Computed values

[HSE] CuNi4Pt5 (space group P4/mmm): calculated Eg = 0.00 eV
[HISS] V2MoAu, (100) film, about 9 Å thick (on the ordered crystal's own axes): calculated Eg = 0.00 eV
[HISS] EuHg(110) slab (space group Pm-3m), 10.7 Å thick film: calculated Eg = 0.00 eV
[HSE] Ba2Ga3Si(11-20) slab (space group P-6m2), 8.6 Å thick film: calculated Eg = 0.00 eV
[HSE12] FeNi2 (space group P-62m), (10-10) surface, 5.9 Å film: calculated Eg = 0.00 eV
[HSE] CaZnOS (calcium zinc oxysulfide) (space group P63mc), (11-20) slab, 7.5 Å thick film: calculated Eg = 3.99 eV; vs observed: bulk CaZnOS (P63mc): band gap = 4.27 eV (powder, diffuse reflectance)
[HSEsol] C2SSiTi4(11-20) slab (space group P-6m2), 7.7 Å thick film: calculated Eg = 0.00 eV
[HSE] CSe5Y6 (space group C2/m): calculated Eg = 0.00 eV
[PBEsol+DMFT] CrCs2F6Na(110) slab (space group Fm-3m), 6.1 Å thick film: calculated Eg = 4.10 eV
[r²SCAN+SOC] Sc2Zr3Zn2 (space group R3m), (11-20) surface, 11.9 Å film: calculated Eg = 0.00 eV
[HSE] CdSiSb2 (space group I-42d), (110) surface, 4.5 Å film: calculated Eg = 1.06 eV
[HSE] Cu2CrS4 (space group P-42m), sheet, 2 layers (remark: doubtful: the run may have ended in a false, metastable or unconverged electronic or spin state): calculated Eg = 1.18 eV
[vdW-DF-C09] Ge3Ni6SiTi (space group P-6m2): calculated Eg = 0.00 eV
[PBEsol+DMFT] GeMn5(100) slab (space group Cmmm), 5.6 Å thick film: calculated Eg = 0.00 eV
[HSE] B2BaBiO7Sb (space group R3): calculated Eg = 3.65 eV
[GGA-PBEsol] anatase titanium(IV) oxide(101) slab (space group I41/amd), 7.0 Å thick film: calculated Eg = 2.82 eV; vs observed: bulk TiO2 (anatase, I41/amd): band gap = 3.3 eV (298 K, stated as direct)
[PBEsol+DMFT] AsBiLa2O2TiZn (space group I212121): calculated Eg = 0.00 eV
[GGA-PBEsol] AlCuNb(100) slab (space group I4mm), 4.3 Å thick film: calculated Eg = 0.00 eV
[HSE] AsAuCs5P (space group R3m): calculated Eg = 1.44 eV
[mTASK] ordered PtSe1.5Te0.5 (space group C2/m), nanosheet, 1 ML: calculated Eg = 1.37 eV
[HSE] AlPdPt2Ti3Zn2(010) slab (space group Amm2), 12.8 Å thick film: calculated Eg = 0.00 eV
[HSE] CoIrZn6 (space group Pmm2): calculated Eg = 0.00 eV
[GGA-PBEsol] OSc2Sn2Ti2(100) slab (space group I4/mmm), 8.2 Å thick film: calculated Eg = 0.00 eV
[r²SCAN+rVV10] NiTi4Zn(110) slab (space group P4/mmm), 6.3 Å thick film: calculated Eg = 0.00 eV